{"formula": "Ta3VWCr", "sg": "Imm2", "xc": "r2SCAN meta-GGA", "mean atomic volume [Å^3/atom]": 15.8}
{"formula": "TiPtAg", "sg": "P4/nmm", "xc": "HSE12s", "mean atomic volume [Å^3/atom]": 16.3}
{"formula": "In5NP2As2", "sg": "R3m", "case": "under 1 GPa", "xc": "HSEsol", "mean atomic volume [Å^3/atom]": 23.6}
{"formula": "LiPbNO", "sg": "R3m", "xc": "SCAN+rVV10", "mean atomic volume [Å^3/atom]": 14.4}
{"formula": "In3GaAlAs5", "sg": "Cm", "case": "at 4 GPa", "xc": "PET-OMat-S (machine-learned potential)", "mean atomic volume [Å^3/atom]": 25.4}
{"formula": "IrTeI", "sg": "P3m1", "xc": "PET-MAD-S 1.6+D3(BJ) (machine-learned potential)", "mean atomic volume [Å^3/atom]": 27.4}
{"formula": "ZnMoN2", "sg": "P63/mmc", "xc": "AM05", "mean atomic volume [Å^3/atom]": 9.6}
{"formula": "SbAsO4", "sg": "I41/a", "xc": "PBEsol0", "mean atomic volume [Å^3/atom]": 11.8, "lab value": "SbAsO4 (P21/m): volume 14.65 Å³/atom (diffraction)"}